[HSE] SrCaSCl2 [P2/m]: calculated smallest direct gap = 4.812 eV, directional harmonic mean hole mass ⟨1/mh*⟩⁻¹ = 1.087 m_e
[HSE] Ti₆CoPt [I4/mmm], (001) biaxial strain, ε = +2%: volume = 15.8 Å³/atom
[evGW@r2SCAN] Na₂CaBr₄ [I4/mmm]: calculated smallest direct gap = 6.896 eV
[PET-OMat-S (machine-learned potential)] Cu₂Ag [C2/m]: Debye temperature from elastic wave velocities = 266.8 K
[PET-OMat-S (machine-learned potential)] Mn₂InTaO₆ [R3]: volume = 12.3 Å³/atom
[GGA-PBEsol] Ag₂SiSe₂S [Cmc2₁]: volume = 22.5 Å³/atom
[GGA-PBEsol] TaCrIr6 [P4/mmm]: Voigt–Reuss–Hill shear modulus = 225.7 GPa, Hill Young's modulus EH = 557.0 GPa, elastic stiffness coefficient c11 = 680.8 GPa, elastic stiffness coefficient c12 = 134.2 GPa, elastic stiffness coefficient c13 = 237.2 GPa, elastic stiffness coefficient c33 = 561.2 GPa
[TM] AuAlO₂ [Pna2₁], constrained to the AgAlO₂ lattice: directional harmonic mean hole mass ⟨1/mh*⟩⁻¹ = 2.150 m_e
[HSE] Zr₂CrMnCo₂ [Cmcm], under biaxial strain of +3% in the (100) plane, other dimensions fixed (remark: doubtful: it relaxed to a cell whose proportions differ from the given one's by over 8%): magnetization M = 1.53 μB/atom
[rVV10] La₂CoIn₈ [P4/mmm] (remark: doubtful: it includes the strain energy of another functional's geometry): enthalpy of formation = -0.32 eV atom⁻¹
[evGW0@r2SCAN] NaScTe2 [R-3m]: calculated VBM–CBM gap = 2.07 eV [experiment: band gap 1.2 eV (powder, optical absorption)]
[PET-OMat-S (machine-learned potential)] La5Bi4Sb [Immm]: minimum optical phonon frequency ω_min at the Γ point (imaginary modes negative) = 35.32 1/cm
[evGW@r2SCAN] TiSn₃S₇Se [R3m]: calculated smallest direct gap = 1.702 eV
[MACE-MPA-0 (machine-learned potential)] LaCo₂Zn₂ [I4/mmm]: minimum optical phonon frequency ω_min at the Γ point (imaginary modes negative) = 93.14 1/cm
[GGA-PBEsol] KLaTi₂O₆ [Amm2] (remark: doubtful): electron effective mass m* = 0.60 m_e
[r2SCAN-L] ordered La₂PtPdAs₁.₅P₀.₅ [Pmm2]: calculated VBM–CBM gap = 0.00 eV
[vdW-DF3-opt1] BaSr₅O₆ [C2/m]: calculated smallest direct gap = 2.938 eV
[WC] TiGa₂ [Cmmm], uniaxial strain ε = +1.2% along [010]: density of states N(E) averaged over approximately EF ± 0.2 eV = 0.426 states/eV per atom
[HSE06+BSE] C₁₄H₁₀ [P2₁], under 4 GPa pressure: EB of the lowest-lying direct exciton = 0.665 eV, refractive index at 589 nm including excitonic effects = 2.231
[MACE-MPA-0 (machine-learned potential)] TiTaO4 [I-4m2], +0.8% biaxial strain in the (001) plane: E_strained − E_unstrained = 1.366 meV per atom, mean in-plane stress (negative in compression) = 2.184 GPa
[vdW-DF3-opt2] RuCuZn₂ [R3̄m] (remark: doubtful: it includes the strain energy of another functional's geometry): enthalpy of formation = 0.02 eV atom⁻¹
[rVV10] C₁₂H₈N₂Se₄ [P1̄]: minimum optical phonon frequency ω_min at the Γ point (imaginary modes negative) = 26.67 1/cm
[rVV10] C₂H₆Cu [P2₁/c]: enthalpy of formation = 0.10 eV atom⁻¹
[evGW@r2SCAN] N [P63/mmc]: calculated VBM–CBM gap = 15.07 eV [experiment: N2 (Pa-3): optical gap 8.5 eV (film, 6 K, VUV absorption)]